DFT results

GFN1-xTB (tight binding) run on AuCu₈ [I4/mmm] finished: lowest Γ-point phonon frequency excluding acoustic modes (imaginary reported as negative) = 68.97 1/cm
r2SCAN run on BCaMg₂N₃ [P6₃/mmc] finished: cell volume per atom = 14.4 A^3/atom
PET-OMat-S (machine-learned potential) run on NbCo4Ga3 [I4/mmm] finished: cell volume per atom = 12.7 A^3/atom
PBEsol run on Hg₄PbS₅ [I4/mmm], under 0.5 GPa pressure finished: electronic DOS in a window of about ±0.2 eV centered on the Fermi energy = 0.318 states/eV per atom
LDA run on Ge2TiSiO8 [Pmmm] finished: cell volume per atom = 9.2 A^3/atom
GW (G0W0 from PBE) run on Al₅As₂GaP₄ [Cm] finished: theoretical E_gap = 2.32 eV
MACE-MPA-0+D3(BJ) (machine-learned potential) run on C₂₀H₁₇N₃O₃ [P1], under 1 GPa pressure finished: cell volume per atom = 9.5 A^3/atom; vs experiment: C20H17N3O3 (P1) at ambient pressure: volume 10.45 Å³/atom (293 K, diffraction)
HSE06 run on CaPb₂S₃ [I4/mmm] finished: cell volume per atom = 25.6 A^3/atom
LDA run on HfSe₂ [P6₃/mmc] finished: cell volume per atom = 23.3 A^3/atom
optB88-vdW run on Sc5In4Ga [P4/mmm] finished: electronic DOS in a window of about ±0.2 eV centered on the Fermi energy = 0.932 states/eV per atom
SevenNet-l3i5+D3(BJ) (machine-learned potential) run on Br₂LiO₄Sb₃ [Amm2] finished: lowest Γ-point phonon frequency excluding acoustic modes (imaginary reported as negative) = 59.88 1/cm
PBEsol run on WC-type NTa, ε_biax = -2.4% in the (101̄0) plane finished: cell volume per atom = 10.3 A^3/atom; vs experiment: unstrained NTa (P-6m2): volume 10.78 Å³/atom (diffraction)
r2SCAN+D3(BJ) run on C₃H₁₂GaN [R3m] (remark: doubtful) finished: m_e* = 2.08 m0
HSE06 run on Al₂CuNi [P4/mmm], ε_biax = +2% in the (001) plane finished: electronic DOS in a window of about ±0.2 eV centered on the Fermi energy = 0.173 states/eV per atom, mean Fermi velocity ⟨v_F⟩ = 13.25 10⁵ m/s, strain energy per atom = 6.593 meV/atom, average in-plane stress (tensile positive) = 4.656 GPa
r2SCAN run on NbO₄Ti [I4̄m2] finished: net magnetization = 0.13 Bohr magnetons per atom
r2SCAN run on Ga₂Pt₄ScTa [P6̄m2] finished: electronic DOS in a window of about ±0.2 eV centered on the Fermi energy = 0.419 states/eV per atom
sX-LDA run on Al3B2Sb5 [I-4m2] finished: theoretical E_gap = 0.44 eV
PBEsol run on Ir₃Mo [I4/mmm] finished: formation energy per atom = -0.24 eV per atom
r2SCAN run on As₄Hf₃Rh₄Ti [Pm] (remark: doubtful: the average over energy may be far from the value at the Fermi level itself, and can even change the other way) finished: electronic DOS in a window of about ±0.4 eV centered on the Fermi energy = 0.270 states/eV per atom
rMS-RPBEl run on Bi₂P₂ScTi₃ [P3̄m1], P3m1-ordered, unlike-pair fraction 2% (remark: doubtful: it includes the strain energy of another functional's geometry) finished: formation energy per atom = -0.85 eV per atom
MACE-MPA-0 (machine-learned potential) run on Hf₂IrMn₃Ti₂ [Pmmm], under biaxial strain of +1.6% in the (100) plane, other dimensions fixed finished: strain energy per atom = 8.241 meV/atom, average in-plane stress (tensile positive) = 5.218 GPa
HSE06 run on CoIrOs₄Si₂ [P4̄m2] (remark: doubtful: it includes the strain energy of another functional's geometry) finished: formation energy per atom = 0.10 eV per atom
SevenNet-0 (machine-learned potential) run on Fe3CoMn2 [C2/m] finished: lowest Γ-point phonon frequency excluding acoustic modes (imaginary reported as negative) = 92.27 1/cm
r2SCAN run on AsIn₄P₃Sr₄ [Pm] finished: average distance from the Sr site to the atoms in its nearest-neighbour shell = 3.363 Å